Simulation summary

| formula | space group | case | experiment | functional | remark | result |
|---|---|---|---|---|---|---|
| Cs3Au2I | Immm | -3% uniaxial strain along [001], other dimensions held | - | r2SCAN+SOC | - | energy relative to the unstrained cell 2.336 meV/atom; uniaxial stress, positive in tension -0.493 GPa |
| ZnRh2Si2 | P4/mbm, no. 127 | - | - | HSE06 hybrid DFT | - | lowest optical phonon at the zone centre (negative if imaginary) -43.33 cm⁻¹ |
| Al2GaN3 | Imm2, no. 44 | +0.75% uniaxial strain along [001] | Al2GaN3 (alloy, P63mc): band gap = 4.87 eV (film, optical transmittance and reflectance) | DD-r2SCANH | - | calculated smallest direct gap 5.264 eV |
| Na2ScO6Cl | R-3 | - | - | rVV10 | - | calculated band gap 0.71 eV |
| PdNiTi2 | P4mm, no. 99 | - | - | HSE06 hybrid DFT | - | calculated band gap 0.00 eV |
| FrRbAg2Te2 | P-3m1 | - | - | PET-MAD-S 1.6 (machine-learned potential) | - | lowest optical phonon at the zone centre (negative if imaginary) 32.10 cm⁻¹ |
| Cu5Ag | P4/mmm, no. 123 | at 5 GPa | - | r2SCAN meta-GGA | - | calculated band gap 0.00 eV |
| Zr3As4 | I-43d | - | - | PET-OMat-S (machine-learned potential) | - | lowest optical phonon at the zone centre (negative if imaginary) 75.95 cm⁻¹ |
| V2BiScO8 | I-4m2, no. 119 | - | - | SG4 | - | volume 13.0 Å³ per atom |
| AlGa4P2N2Sb | Imm2, no. 44 | - | - | HSE06 hybrid DFT | - | volume 17.3 Å³ per atom |
| MgLiBO3 | P-1, no. 2 | - | - | LAK | - | calculated smallest direct gap 5.873 eV |
| Pb3Cd2BaS6 | C2/m, no. 12 | - | - | GGA-PBEsol | - | lowest optical phonon at the zone centre (negative if imaginary) -30.12 cm⁻¹ |
| Al3InP2SbAs | Amm2, no. 38 | at 6 GPa | - | SG4 | - | lowest optical phonon at the zone centre (negative if imaginary) -41.55 cm⁻¹ |
| SnBe2SiP4 | I-4, no. 82 | +3% biaxial strain in the (001) plane | - | optB86b-vdW | - | volume 18.9 Å³ per atom |
| WYMgSrO6 | Cm, no. 8 | on the lattice of CaMgYWO6 | - | MACE-MPA-0 (machine-learned potential) | without LO-TO splitting | top optical phonon 745 cm⁻¹ |
| CsKAuP | P21/m | - | - | r2SCAN+D3(BJ)-ATM | - | mean electron mass 0.34 electron masses |